Simulation summary

compound & symmetry & method & volume [Å³/atom] & experiment \\
\hline
As2O3 & Fdd2 & DFT-PBEsol & 18.5 & As2O3 (P21/c): volume 15.41 Å³/atom (diffraction) \\
La$_{3}$Zn$_{2}$Sn & P4/mmm & SG4 & 26.5 & - \\